DFT results

monoclinic WNiO4 ((001) in-plane biaxial strain of +2%) was studied in DFT (r2SCAN) (remark: not the ground state; without LO-TO splitting), where its top zone-centre optical mode equals 862 cm⁻¹. Experimentally, unstrained WNiO4 (P2/c) has a highest zone-centre phonon of 887 cm⁻¹ (powder, Raman scattering).